Computed values

* Cu2Ti3Nb2O12 (P21/c), no spin: HSE06 computed least direct gap 2.02 eV, density 4.68 g/cm³
* hexagonal GeSb2Te4 (R-3m): HSE06 computed least direct gap 0.61 eV
* Li5BaYCdBiSb3 (P3m1, trigonal): HSE06 computed least direct gap 0.71 eV
* SrBeI4 (Pnna, orthorhombic): HSE06 computed least direct gap 4.65 eV, computed band gap with spin-orbit coupling 4.29 eV
* RbHf6(CN2)2F21 (Fmm2, orthorhombic): r2SCANh computed least direct gap 4.63 eV, computed band gap with spin-orbit coupling 4.59 eV, density 4.54 g/cm³, energy above competing phases 50 meV/atom
* TlGaAlI3 (P2_1/m, monoclinic): HSE06 computed least direct gap 1.98 eV
* Cu2Hg3Ga2S2Cl6 (P-1): HSEsol computed least direct gap 2.56 eV, computed band gap with spin-orbit coupling 2.60 eV, density 4.56 g/cm³, energy above competing phases 33 meV/atom
* HgGa2Se2 (P-6m2, hexagonal): HSE06 computed least direct gap 2.00 eV, computed band gap with spin-orbit coupling 1.83 eV
* Ac2Sn2O7 (Fd-3m, cubic): HSE06 computed least direct gap 3.91 eV, computed band gap with spin-orbit coupling 3.77 eV
* calciotantite (CaTa4O11): HSE06 computed least direct gap 5.23 eV, density 7.61 g/cm³, energy above competing phases -18 meV/atom; vs experiment: band gap = 4.4 eV (powder), density = 7.58 g/cm³ (directly measured density)
* zircon-type thorium silicate: HSE06 computed least direct gap 7.00 eV
* W3MoS8 (P-6m2, hexagonal): HSE06 computed least direct gap 1.87 eV; vs experiment: Mo0.25W0.75S2 (alloy, P63/mmc): optical gap = 1.9 eV (1 layer, reflectance contrast at room temperature)
* Na2Cd3HfO6 (Fddd, orthorhombic): HSE06 computed least direct gap 2.92 eV, density 7.19 g/cm³, energy above competing phases 32 meV/atom
* GeAs2Te4 (Cm, monoclinic): HSE06 computed least direct gap 0.70 eV
* Bi2S5 (Ama2): HSE06 computed least direct gap 1.32 eV
* Zn2Ge2AsP3 (C2): HSE06 computed least direct gap 1.94 eV, density 4.44 g/cm³, energy above competing phases 4 meV/atom
* BeGa2O4 (I-4): HSE06 computed least direct gap 4.78 eV
* Zr4TaN7 (C2): HSEsol computed least direct gap 1.20 eV, computed band gap with spin-orbit coupling 0.70 eV, density 7.73 g/cm³, energy above competing phases 20 meV/atom
* HgGeS (Imm2, orthorhombic): HSE06 computed least direct gap 0.45 eV
* HfZrCl8 (Cc, monoclinic): HSE06 computed least direct gap 4.14 eV, computed band gap with spin-orbit coupling 4.12 eV
* CuZnAuSiTe4 (I-4, tetragonal): HSE06+D3 computed least direct gap 1.30 eV, density 6.72 g/cm³, energy above competing phases 33 meV/atom
* NbMoTcS6 (P1, triclinic): HSE06+D3 computed least direct gap 1.34 eV, density 5.27 g/cm³, energy above competing phases -11 meV/atom
* FeV3O8 (Amm2, orthorhombic): r2SCAN+U computed least direct gap 1.04 eV
* mercurous molybdate (C2/c, monoclinic): HSE06 computed least direct gap 3.62 eV, computed band gap with spin-orbit coupling 3.19 eV, density 7.40 g/cm³, energy above competing phases 33 meV/atom